DFT results

r²SCAN+rVV10 run on ordered Hf0.5Zr0.5S2 (P2/m), -3% uniaxial strain along [010] finished: elastic strain energy = 9.495 meV per atom, uniaxial tensile stress (negative in compression) = -4.530 GPa
PET-OMAD-S (machine-learned potential) run on Cu2ZnSiSe2Te2 (Fmm2), -2% uniaxial strain along [001] finished: atomic volume = 23 Å³/atom
PET-OMat-S+D3(BJ) (machine-learned potential) run on As2Se3 (Pnma) finished: atomic volume = 24 Å³/atom; vs experiment: As2Se3 (P21/c): volume = 25.93 Å³/atom (diffraction)
r²SCAN run on GaSbO4 (F-43m) (remark: doubtful) finished: hole effective mass (harmonic mean over directions) = 2.578 m₀
r²SCAN+rVV10 run on RuPd (P-3m1) finished: atomic volume = 14 Å³/atom
r²SCAN run on BaCuO2 (P4/mmm) finished: D_calc = 6.414 g/cm3, average distance from each atom to its closest neighbor = 2.177 Å, lattice parameter a = 3.967 Å, unit-cell parameter c = 3.831 Å, avg. NN distance at the Ba site (8 neighbors) = 2.757 Å; vs experiment: BaCuO2 (infinite-layer, P4/mmm): c = 4.08 Å (film, epitaxial on SrTiO3)
r²SCAN+rVV10 run on Sn2Se2S (Pm) finished: atomic volume = 25 Å³/atom
HSE06 run on CaSnS3 (Pnma) finished: computed minimum vertical band gap = 1.536 eV; vs experiment: CaSnS3 (orthorhombic, Pnma): band gap = 1.72 eV (film)